DFT results

r²SCAN predicts that tetragonal AgZn2AlSe4 (space group I-42m) has a heat of formation of -0.8 eV atom⁻¹. r²SCAN predicts that the (0001) surface plane of rhombohedral TaNbO3F3 (space group R3m) has a surface energy of 0.7 J/m2. r²SCAN predicts that rhombohedral InZr3N4 (space group R-3m) has a ρ_calc of 7.52 g/cm3, an atomisation energy per atom of 6.19 eV atom⁻¹ and an electronic DOS g(EF) of 0.352 per eV per atom. r²SCAN gives the (10-11) surface plane of WC-type VN a surface energy of 3.3 J/m2. r²SCAN gives tetragonal BeAlBS4 (space group I-4) (remark: without LO-TO splitting) a maximum zone-center phonon frequency (no LO-TO splitting) of 657 1/cm. r²SCAN gives orthorhombic YRhO3 (space group Pnma) a volume of 11 Å³/atom. r²SCAN gives orthorhombic Ca3Y2C10 (space group Immm) a K0 of 83 GPa. r²SCAN gives tetragonal Ti3N5 (space group P4/nmm) a shear modulus G of 59 GPa and a Young's modulus of 142 GPa. an optimally tuned hybrid (PBE-based) gives α-NaN3 an excess of the minimum direct energy gap over Eg as predicted by the optimally tuned hybrid of 0.48 eV, a tuned short-range exact-exchange admixture of 44.6 % and a mean-square spread of the Wannier orbital chosen for optimal tuning of 2.34 Å². r2SCAN+rVV10 gives rhombohedral LuYGeAs (space group R3m) a magnetization M of 0.0 μB/atom. r²SCAN gives rhombohedral Li2CN2 (space group R-3) an ε_inf of 2.25, a lowest optical phonon frequency of 55 1/cm, a wavenumber of the highest vibrational mode at the Brillouin zone center with TO–LO splitting of 2168 1/cm and an inverse effective dielectric constant (1/ε∞ − 1/ε_0) of 0.190. r²SCAN predicts that NbMoN (space group P4/mmm) has a volume of 12 Å³/atom. When NbCoSn (F-43m) is measured, the thermal conductivity is 10.8 W/(m K) (polycrystal, 95% dense, 295 K, less the electrons' part, laser flash). Boltzmann equation in r2SCAN gives NbCoSn half-Heusler a coherence fraction κC/(κP + κC) at 300 K from r2SCAN BTE calculations of 1.00 %, a ratio of maximum to minimum directional lattice thermal conductivity at 300 K from the Boltzmann transport equation with the r2SCAN functional of 1.00, a 300 K lattice thermal conductivity (LTC) in the lowest-κ direction from r2SCAN Boltzmann transport calculations of 22.62 W/m-K, an average frequency-normalised phonon linewidth at 300 K (Boltzmann transport, r2SCAN) of 0.60 % and a lattice thermal conductivity (κxx + κyy + κzz)/3 at 300 K in r2SCAN of 22.62 W/m-K. HSE06+D3 predicts that orthorhombic Na5CuSb2 (space group Pmma) has a computed E_gap of 0.9 eV. r²SCAN predicts that trigonal Nd4Cd15S21 (space group P31m) has a volume of 26 Å³/atom. a learned potential, harmonic, on a structure that the potential relaxed and DFT didn't predicts that monoclinic Ca2Nb2O7 (space group Cc) has a lowest Γ-point optical phonon frequency from a machine-learned potential (negative if imaginary) of 70 1/cm, a highest zone-centre mode wavenumber from an ML force field neglecting LO/TO splitting of 936 1/cm, a MLIP-predicted frequency of the softest cell-doubling mode (negative for an unstable mode) of -23 1/cm, an imaginary soft-mode frequency from an ML potential (most negative value, 0 if none) of -23 1/cm and a maximum phonon frequency (machine-learning potential) of 950 1/cm. r²SCAN predicts that Pt3B2 (space group R-3c) has an electrical resistivity at 300 K of 10 micro-ohm cm. HSE06 gives Be2TeO5 (space group C2/c) a computed E_gap of 4.5 eV. HSE06 predicts that tetragonal Li2CuTaSe4 (space group P-42m) has an ε_inf of 3.82, a frequency of the lowest Γ-point optical mode of 56 1/cm and a wavenumber of the highest vibrational mode at the Brillouin zone center with TO–LO splitting of 413 1/cm. r²SCAN predicts that KZnGaSi3As2Se (space group P3m1) has a heat of formation of -0.4 eV atom⁻¹. r²SCAN gives the (111) surface of PdGa2 (space group Fm-3m) a work function of 4.3 eV. r²SCAN predicts that cubic LiVAu6 (space group Fm-3m) has a volume of 17 Å³/atom. r²SCAN predicts that tetragonal Re4Al3 (space group P4/nmm) has a shear modulus G of 154 GPa and a Young's modulus of 383 GPa. r²SCAN gives orthorhombic TlCuTiS3 (space group Cmcm) a heat of formation of -1.0 eV atom⁻¹. r²SCAN gives monoclinic Ca2AlTaO6 (space group P2_1/c) a computed E_gap of 4.8 eV. HSE06 predicts that CsPaO3 (space group R-3) (temperature: 300) has a HSE06 BTE lattice thermal conductivity κL in the best-conducting direction at 300 K of 2.87 W/m-K, an isotropic average of κl at 300 K in the absence of isotopic disorder (HSE06 Boltzmann transport calculation) of 2.20 W/m-K, a 4ph share of the total scattering rate of heat-carrying phonons at 300 K (HSE06 phonon BTE) of 10.7 %, a mean free path above which phonons carry half of the heat at 300 K (Boltzmann transport, HSE06) of 10.4 nm, a lattice thermal conductivity κa at 300 K (Boltzmann transport, HSE06 hybrid functional) of 2.87 W/m-K and a b-axis lattice thermal conductivity at 300 K (HSE06, phonon BTE) of 2.87 W/m-K. r2SCAN+rVV10 gives the (011) surface plane of orthorhombic Rb2BeSnTe4 (space group Fddd) a surface energy of 0.2 J/m2. Measurements on CuP2 (P21/c) find a band gap of 1.51 eV (optical absorption edge at room temperature). HSE06 gives CuP2 (space group P21/c) a computed E_gap of 1.5 eV. Boltzmann equation in PET-MAD, on a structure that the potential relaxed and DFT didn't gives monoclinic AuAsTe (space group C2/c) (temperature: 300) an average phonon thermal conductivity at 300 K from Boltzmann transport with an ML potential of 2.89 W/m-K, a lattice thermal conductivity along the most conductive direction at 300 K from the Boltzmann transport equation with a machine-learned potential of 4.45 W/m-K, a lattice thermal conductivity along the least conductive direction at 300 K (BTE, machine-learned potential) of 1.28 W/m-K, a highest-to-lowest directional ratio of lattice thermal conductivity κl at 300 K obtained by solving the BTE with a machine learning potential (MLP) of 3.49, an isotropic average of κl at 300 K in the absence of isotopic disorder (MLFF-based Boltzmann transport calculation) of 2.91 W/m-K and an average phonon broadening relative to mode frequency at 300 K from the BTE with a machine-learning force field of 1.07 %. r²SCAN predicts that monoclinic CaMgSnO4 (space group P2_1/c) has a computed smallest direct gap of 3.61 eV. Measurements on MoSi2N4 (P-6m2) find a band gap of 1.94 eV (film, 2D layer grown by CVD). r²SCAN predicts that rhombohedral MoSi2N4 (space group R3m) has a computed E_gap of 1.8 eV. r²SCAN predicts that trigonal V4CP3 (space group P-3m1) has a K0 of 170 GPa.